compound & space group & functional & remark & result & lab value \\
\hline
YbGa & Pm-3m & r2SCAN & - & dν/dP of the highest-wavenumber mode 4.3 cm-1/GPa; γi of the highest-frequency mode 1.70; min. Grüneisen γ (modes ≥ 50 cm-1) 1.7; volumetric elastic modulus 54 GPa & - \\
Sn2O(CN2) & Pccn & r2SCAN & - & dν/dP of the highest-wavenumber mode 3.5 cm-1/GPa; γi of the highest-frequency mode 0.04; min. Grüneisen γ (modes ≥ 50 cm-1) -0.16; volumetric elastic modulus 22 GPa & - \\
L12 LaSn3 & Pm-3m & r2SCAN & - & dν/dP of the highest-wavenumber mode 4.5 cm-1/GPa; γi of the highest-frequency mode 1.90; min. Grüneisen γ (modes ≥ 50 cm-1) 1.9; volumetric elastic modulus 59 GPa & bulk modulus = 51.5 GPa (295 K, from elastic constants of the neutron phonon dispersion) \\
tetragonal lanthanum nickel germanide LaNi2Ge2 & I4/mmm & r2SCAN & - & dν/dP of the highest-wavenumber mode 3.0 cm-1/GPa; γi of the highest-frequency mode 1.42; min. Grüneisen γ (modes ≥ 50 cm-1) 1.38; volumetric elastic modulus 111 GPa & - \\
BaSeO4 & Pnma & r2SCAN & - & dν/dP of the highest-wavenumber mode 3.6 cm-1/GPa; γi of the highest-frequency mode 0.20; min. Grüneisen γ (modes ≥ 50 cm-1) 0.13; volumetric elastic modulus 51 GPa & - \\
NaCl-type strontium monoxide & - & r2SCAN & - & dν/dP of the highest-wavenumber mode 6.4 cm-1/GPa; γi of the highest-frequency mode 2.80; min. Grüneisen γ (modes ≥ 50 cm-1) 2.8; volumetric elastic modulus 94 GPa & bulk modulus = 86.16 GPa (rock salt, single crystal, 298 K, isothermal, ultrasonic pulse) \\
MnCoIrSi & F-43m & r2SCAN & - & dν/dP of the highest-wavenumber mode 2.7 cm-1/GPa; γi of the highest-frequency mode 2.27; min. Grüneisen γ (modes ≥ 50 cm-1) 1.97; volumetric elastic modulus 240 GPa & - \\
α-distrontium divanadate & P-1 & r2SCAN & - & dν/dP of the highest-wavenumber mode 4.0 cm-1/GPa; γi of the highest-frequency mode 0.23; min. Grüneisen γ (modes ≥ 50 cm-1) -0.13; volumetric elastic modulus 56 GPa & - \\
orthorhombic bismuth zirconium oxide Bi2ZrO5 & Pnma & r2SCAN & - & dν/dP of the highest-wavenumber mode 2.3 cm-1/GPa; γi of the highest-frequency mode 0.38; volumetric elastic modulus 101 GPa & - \\
B1 scandium monosulphide & - & r2SCAN & - & dν/dP of the highest-wavenumber mode 5.9 cm-1/GPa; γi of the highest-frequency mode 2.00; min. Grüneisen γ (modes ≥ 50 cm-1) 2.0; volumetric elastic modulus 106 GPa & - \\
orthorhombic GdOs2CP & Cmcm & r2SCAN & - & dν/dP of the highest-wavenumber mode 4.5 cm-1/GPa; γi of the highest-frequency mode 1.05; min. Grüneisen γ (modes ≥ 50 cm-1) 0.43; volumetric elastic modulus 223 GPa & - \\
Heusler ScAu2In & - & r2SCAN & - & dν/dP of the highest-wavenumber mode 4.2 cm-1/GPa; γi of the highest-frequency mode 2.70; min. Grüneisen γ (modes ≥ 50 cm-1) 2.7; volumetric elastic modulus 116 GPa & - \\
monoclinic Ge3F8 & P21/c & r2SCAN+rVV10 & - & dν/dP of the highest-wavenumber mode 2.9 cm-1/GPa; γi of the highest-frequency mode 0.13; min. Grüneisen γ (modes ≥ 50 cm-1) -0.09; volumetric elastic modulus 30 GPa & - \\
wurtz-kesterite Ag2ZnSiS4 & - & r2SCAN & - & dν/dP of the highest-wavenumber mode 7.0 cm-1/GPa; γi of the highest-frequency mode 0.90; min. Grüneisen γ (modes ≥ 50 cm-1) 0.1; volumetric elastic modulus 67 GPa & - \\
WMo3Se8 & P-6m2 & r2SCAN+rVV10 & - & dν/dP of the highest-wavenumber mode 2.2 cm-1/GPa; γi of the highest-frequency mode 0.24; min. Grüneisen γ (modes ≥ 50 cm-1) 0.19; volumetric elastic modulus 39 GPa & - \\
orthorhombic Fe-Pd compound Fe3Pd5 & Cmmm & r2SCAN & - & dν/dP of the highest-wavenumber mode 2.9 cm-1/GPa; γi of the highest-frequency mode 2.23; min. Grüneisen γ (modes ≥ 50 cm-1) 1.8; volumetric elastic modulus 179 GPa & - \\
tetragonal thorium platinum germanide ThPt2Ge2 & P4/nmm & r2SCAN & In frozen waves, with the same functional and other k-points, the mode nearest to the one at 12 cm⁻¹ lies at 7i, so that frequency is doubtful & dν/dP of the highest-wavenumber mode 3.2 cm-1/GPa; γi of the highest-frequency mode 2.08; min. Grüneisen γ (modes ≥ 50 cm-1) 1.4; volumetric elastic modulus 160 GPa & - \\
orthorhombic Ca-Ag compound CaAg & Cmcm & r2SCAN & - & dν/dP of the highest-wavenumber mode 7.4 cm-1/GPa; γi of the highest-frequency mode 1.56; min. Grüneisen γ (modes ≥ 50 cm-1) 0.4; volumetric elastic modulus 37 GPa & - \\
hexagonal cesium cadmium nickel fluoride Cs5CdNi4F15 & P63/mmc & r2SCAN+U & - & dν/dP of the highest-wavenumber mode 15.3 cm-1/GPa; γi of the highest-frequency mode 1.52; min. Grüneisen γ (modes ≥ 50 cm-1) 0.1; volumetric elastic modulus 48 GPa & - \\
HfCoP & Pnma & r2SCAN & - & dν/dP of the highest-wavenumber mode 2.8 cm-1/GPa; γi of the highest-frequency mode 1.51; min. Grüneisen γ (modes ≥ 50 cm-1) 1.5; volumetric elastic modulus 219 GPa & - \\
monoclinic lithium chromium fluoride Li2CrF6 & P21/c & r2SCAN+U & - & dν/dP of the highest-wavenumber mode 5.1 cm-1/GPa; γi of the highest-frequency mode 0.41; min. Grüneisen γ (modes ≥ 50 cm-1) -3.9; volumetric elastic modulus 57 GPa & - \\
orthorhombic Ca3SbAs & Pmmn & r2SCAN+rVV10 & - & dν/dP of the highest-wavenumber mode 6.1 cm-1/GPa; γi of the highest-frequency mode 0.99; min. Grüneisen γ (modes ≥ 50 cm-1) 0.5; volumetric elastic modulus 42 GPa & - \\
TiNiSi-type LaPtSn & Pnma & r2SCAN & - & dν/dP of the highest-wavenumber mode 2.9 cm-1/GPa; γi of the highest-frequency mode 1.62; min. Grüneisen γ (modes ≥ 50 cm-1) 1.6; volumetric elastic modulus 98 GPa & - \\
hexagonal Sr-Au compound SrAu5 & P6/mmm & r2SCAN & - & dν/dP of the highest-wavenumber mode 5.1 cm-1/GPa; γi of the highest-frequency mode 3.02; min. Grüneisen γ (modes ≥ 50 cm-1) 2.1; volumetric elastic modulus 101 GPa & - \\
KSr(CO3)F & P-6m2 & r2SCAN & - & dν/dP of the highest-wavenumber mode 5.3 cm-1/GPa; γi of the highest-frequency mode 0.18; min. Grüneisen γ (modes ≥ 50 cm-1) -0.9; volumetric elastic modulus 50 GPa & - \\
tetragonal In2AsP & P-4m2 & r2SCAN+rVV10 & - & dν/dP of the highest-wavenumber mode 6.8 cm-1/GPa; γi of the highest-frequency mode 1.48; min. Grüneisen γ (modes ≥ 50 cm-1) -1.9; volumetric elastic modulus 65 GPa & - \\
zircon-type yttrium(III) phosphate & - & r2SCAN & - & dν/dP of the highest-wavenumber mode 5.3 cm-1/GPa; γi of the highest-frequency mode 0.73; min. Grüneisen γ (modes ≥ 50 cm-1) -5.2; volumetric elastic modulus 145 GPa & bulk modulus = 149 GPa (zircon, 300 K, synchrotron powder XRD) \\
BaHBr & P4/nmm & r2SCAN+rVV10 & - & dν/dP of the highest-wavenumber mode 21.0 cm-1/GPa; γi of the highest-frequency mode 0.82; min. Grüneisen γ (modes ≥ 50 cm-1) 0.6; volumetric elastic modulus 34 GPa & - \\
orthorhombic yttrium silicide Y3Si4 & Cmcm & r2SCAN & - & dν/dP of the highest-wavenumber mode 6.5 cm-1/GPa; γi of the highest-frequency mode 1.40; min. Grüneisen γ (modes ≥ 50 cm-1) -0.1; volumetric elastic modulus 79 GPa & - \\
hexagonal Th-Rh compound ThRh2 & P63/mmc & r2SCAN & - & dν/dP of the highest-wavenumber mode 2.5 cm-1/GPa; γi of the highest-frequency mode 2.60; min. Grüneisen γ (modes ≥ 50 cm-1) 0.7; volumetric elastic modulus 155 GPa & - \\
cuprite-type disilver oxide & - & r2SCAN & - & dν/dP of the highest-wavenumber mode 11.1 cm-1/GPa; γi of the highest-frequency mode 1.68; min. Grüneisen γ (modes ≥ 50 cm-1) -0.6; volumetric elastic modulus 83 GPa & - \\
monoclinic CuGeO3 (copper metagermanate) & P21/c & r2SCAN & - & dν/dP of the highest-wavenumber mode 4.8 cm-1/GPa; γi of the highest-frequency mode 1.10; min. Grüneisen γ (modes ≥ 50 cm-1) 0.2; volumetric elastic modulus 178 GPa & CuGeO3 (Pmma): bulk modulus = 40 GPa \\